Computed values

* alpha-SnO (P4/nmm), (001)-plane biaxial strain: +1.2%: optB88-vdW volume per atom 19.3 Å³ per atom [observed: unstrained SnO (P4/nmm): volume 17.48 Å³/atom (diffraction)]
* CrB-type YSi (Cmcm): PBE volume per atom 21.7 Å³ per atom
* ordered Ge₀.₅Si₀.₅C (R3m): PBE volume per atom 11.9 Å³ per atom
* Th₃Cd₅ (Cmcm): PBEsol volume per atom 25.9 Å³ per atom
* GeBiSbTe₄ (I-4m2), at 1 GPa: PW91 volume per atom 33.2 Å³ per atom
* EuLa3Pt5As8 (Amm2): PBE+U volume per atom 22.1 Å³ per atom
* ordered ZnS₀.₆Te₀.₄ (R3m), uniaxial [11-20] strain of -3%: Stillinger-Weber (force field) volume per atom 23.1 Å³ per atom
* TiVCSn (P3m1): PET-OMat-S (machine-learned potential) volume per atom 17.4 Å³ per atom
* RbKFeO₂ (P2₁2₁2₁): PBE+U volume per atom 24.6 Å³ per atom
* scheelite ThGeO₄: r²SCAN volume per atom 12.8 Å³ per atom [observed: ThGeO4 (I41/amd): volume 14.24 Å³/atom (diffraction)]
* GeSi₂N₄ (Pm): PET-MAD-S 1.6 (machine-learned potential) volume per atom 11.0 Å³ per atom
* CoAl2 (P-3m1), at 2 GPa: LDA volume per atom 12.8 Å³ per atom
* Mo2Cr2CN3 (P3m1): PET-OMat-S (machine-learned potential) volume per atom 9.3 Å³ per atom
* Ta₂O₅ (Pmmn): PBE volume per atom 14.2 Å³ per atom [observed: Ta2O5 (Pmmm): volume 12.73 Å³/atom (diffraction)]
* BaPbTi2O6 (P4/mmm): MACE-MPA-0+D3(BJ) (machine-learned potential) volume per atom 12.6 Å³ per atom
* Al4Se3S (P3m1), -1.5% biaxial strain in the (0001) plane: PBEsol+D3 volume per atom 23.1 Å³ per atom